DFT results

At the DFT-r2SCAN level, a (110)-oriented surface of Zn2Au6Cu in P42/mnm, No. 136 shows a work function of 4.78 eV.

According to DFT-PBEsol, tetragonal FeZr2 has a bulk modulus of 133 GPa.

At the DFT-r2SCAN level, Nb4TaB6 in Amm2, No. 38 shows an energy of formation of -0.85 eV/atom.

According to DFT-HSE06, zircon-type samarium orthovanadate has an energy of the cheapest swap of two unlike atoms of 6.69 eV.

According to r2SCAN+rVV10, a (13-3)-oriented surface of Mg3Se2S in Cc, No. 9 has a surface energy of 0.67 J/m2.

At the DFT-HSE06 level, TiS2 in R-3m shows a calculated band gap of 0.65 eV. When TiS2 (P-3m1) is measured, the band gap is 0.2 eV (approximate, degenerate semiconductor).

According to r2SCAN+rVV10, Sn8Cd7AgSb8As8 in P1, No. 1 has a bulk modulus of 51 GPa.

According to DFT-r2SCAN, an isolated Ir impurity in Ti2Si in I4/mcm, No. 140 has a heat of solution of Ir of -1.12 eV, a heat of solution of Ir at saturation of 1.33 eV and a change of volume by one atom of Ir of 4.4 Å³.

At the the study of a defect (r2SCAN, against HSE06's band edges) level, interstitial C in Sr3CaO4 in Pm-3m shows a defect's formation energy in mid-gap, under the growth that favours it of 4.20 eV and an interstitial's formation energy in mid-gap, from its element of 4.20 eV.

According to r2SCAN+U, Ta16Ni7CuO48 in P-1, No. 2 has a density of 8.42 g/cm³ and an energy above competing phases of 4 meV/atom.

According to r2SCANh, Al2Mg28CuLiO32 in Cmmm, No. 65 has a calculated band gap of 3.02 eV.

According to DFT-HSE06, Ag2MgO4 in I41/a has a calculated least direct gap of 2.37 eV.

At the DFT-r2SCAN level, the (111) surface of CaTi2O5 in Pbam shows a surface energy of 1.08 J/m2.

According to r2SCANh, Zn31GeO16S16 in C2, No. 5 has a calculated band gap of 1.73 eV.

At the rev-vdW-DF2 level, Al2GeS in I-42d, No. 122 shows a density of 2.97 g/cm³ and an energy above competing phases of 35 meV/atom.

According to an optimally tuned hybrid with spin-orbit coupling, Ta2Zn3O8 in C2/c, No. 15 has a calculated band gap of 6.21 eV. As measured, it has a band gap of 4.5 eV (powder, UV-Vis diffuse reflectance).